First-principles data

When HfTaSe4 in P2/m, no. 10 is calculated with DFT (LDA), the D(E) averaged from about 0.2 eV below to about 0.2 eV above EF is 0.355 states/eV per atom, the isotropic shear modulus μ (Hill approximation) is 36.27 GPa and the polycrystalline Young's modulus (Hill) is 87.46 GPa.
When half-Heusler MgCuBi(1 1 0) in F-43m, no. 216 (11.2 Å film) is calculated with DFT-PBEsol, the γ_surf is 0.73 J m-2.
When ordered In0.5Ga0.5S0.5Se0.5 in R3m, no. 160 is calculated with PET-OMAD-S+D3(BJ) (machine-learned potential), the single-crystal elastic constant C44 is 11.35 GPa and the polycrystalline Poisson's ratio ν (Hill average) is 0.278.
When ordered Mg0.5Hg0.5Se(11-20) in P3m1, no. 156 (8.5 Å film) is calculated with PBE+D3, the CBM depth below vacuum is 4.22 eV.
We ran DFT-PBEsol on perovskite BaZrS3(1 0 0) in Pnma, no. 62 (3.5 Å film) and found that its mean nearest-neighbour (NN) spacing is 2.566 Å, its slab thickness d between the centres of the outermost atoms is 2.191 Å and its smallest interatomic separation is 2.406 Å.
When ordered CuAl0.5Ga0.5Se2 in I-4, no. 82 is calculated with HSEsol, the calculated maximum bandgap in the neighbourhood of the Fermi energy is 1.493 eV and the calculated occupied-unoccupied gap is 1.493 eV. When CuAl0.5Ga0.5Se2 (alloy) is measured, the band gap is 2.21 eV (single crystal, 10 K, from A exciton series, wavelength-modulated reflectivity).
We ran DFT-PBE on NiS(0 0 1) in Fm-3m, no. 225 (14.0 Å film) and found that its WF is 5.11 eV.
We ran MACE-MPA-0 (machine-learned potential) on EuAu5 in P6/mmm, no. 191 and found that its V/N is 21.8 Å^3/atom. When EuAu5 (P6/mmm) is measured, the volume is 20.53 Å³/atom (diffraction).
We ran PET-OMAD-S (machine-learned potential) on ordered Mg0.25Zn0.75O(11-20) in R-3m, no. 166 (4.6 Å film) and found that its γ_surf is 1.85 J m-2.
When HfV3Si4Ge4 in C222 is calculated with DFT-PBEsol, the formation energy per atom is -0.38 eV/atom.
We ran DFT-PBEsol on CoAl in P213 and found that its D(E) averaged from about 0.4 eV below to about 0.4 eV above EF is 0.895 states/eV per atom.
We ran DFT (r2SCAN) on SmScCo4 in F-43m, no. 216 (remark: doubtful: it includes the strain energy of another functional's geometry) and found that its formation energy per atom is 0.10 eV/atom.
When CoFe(0 1 0) in Cmmm, no. 65 (4.0 Å film) is calculated with DFT-PBE (remark: doubtful), the D(E) averaged from about 0.2 eV below to about 0.2 eV above EF is 0.768 states/eV per atom.
We ran DFT-PBEsol on ordered ZnS0.75Se0.25(11-20) in P3m1, no. 156 (9.6 Å film) and found that its ionization energy is 5.96 eV.
We ran DFT (LDA) on AgAlSSe(0 1 0) in Cc, no. 9 (8.2 Å film) (remark: doubtful: it includes the strain energy of another functional's geometry) and found that its γ_surf is 0.55 J m-2.
We ran MACE-MPA-0+D3(BJ) (machine-learned potential) on Rh2O3(II)-type In2O3(1 0 0) (8.0 Å film) and found that its γ_surf is 1.40 J m-2.
When ordered Sn0.5Si0.5O2 in I-4, no. 82 is calculated with DFT-PBEsol, the a-axis length is 5.258 Å and the unit-cell parameter c is 7.737 Å.
We ran rev-vdW-DF2 on Mo2Pt3Au3 in P4mm, no. 99 and found that its D(E) averaged from about 0.4 eV below to about 0.4 eV above EF is 1.534 states/eV per atom.
We ran r2SCAN+D3(BJ) on a nanosheet of ordered InTe0.5Se0.25S0.25 in Cm, no. 8 (1 layer) (remark: doubtful) and found that its CBM depth below vacuum is 4.09 eV.
When a sheet of Al2TeSe is calculated with PBE+D3(BJ) (remark: doubtful), the ionization energy is 5.40 eV.
When M-YNbO4 is calculated with DFT (r2SCAN), the a-axis length is 7.080 Å, the lattice constant b is 10.98 Å and the unit-cell parameter c is 5.092 Å. In the lab, it shows a = 7.645, b = 10.999, c = 5.317 Å (structure refinement by Weitzel & Schröcke, on the paper's own axes).
When a neutral Bi vacancy in Bi2O2Se in I4/mmm (25-atom cell) is calculated with PBE+D4 (remark: doubtful: the moment doesn't fit the electron count, so bands are partly filled on this k-mesh), the total spin moment ms of the cell is 1.444 Bohr magnetons and the maximum site-projected spin moment is 0.152 Bohr magnetons.
When a thin film exposing the (010) face of CdHg2Te3 (about 14 Å thick ({110} on the underlying cubic axes), with Se for the outermost Te) is calculated with hybrid DFT (HSE06), the calculated direct band gap is 1.036 eV.
We ran DFT (LDA) on LaScAs2O8 in I-4m2, no. 119 and found that its me* is 0.54 m₀.
When a nanosheet of matlockite-type BiOI (2 layers) is calculated with PET-MAD-S 1.6+D3(BJ) (machine-learned potential), the energy of cleavage is 0.28 J m-2.
We ran DFT-PBE on the Nb_{Ta} defect in TaMoS2Te2 in P-6m2, no. 187 (1 in 4) (remark: doubtful: it includes the strain energy of another functional's geometry) and found that its substitution energy E_sub is -0.38 eV.
We ran DFT (LDA) on the neutral Va_{Hf} defect (site 1 of 3) in ordered Hf0.75Zr0.25Se2 in P2/m, no. 10 (24-atom cell) and found that its maximum site-projected spin moment is 0.000 Bohr magnetons.
We ran DFT-PBE on sphalerite ZnSe(1 1 0) (10.1 Å film) and found that its ionization energy is 5.69 eV. In experiments on it, the ionisation energy is 6.82 eV ((110) face, photothreshold).
We ran PET-OMAD-S (machine-learned potential) on PbSnSTe(11-20) in R3m, no. 160 (4.3 Å film) and found that its γ_surf is 0.23 J m-2.
When LaIr3 in R-3m, no. 166 is calculated with rev-vdW-DF2, the formation energy per atom is -0.46 eV/atom.
We ran PBE+D3(BJ) on cubic GaSb and found that its V/N is 28.8 Å^3/atom.
We ran DFT-PBE on ordered Al0.75Ga0.25N in P-43m, no. 215 and found that its V/N is 10.9 Å^3/atom.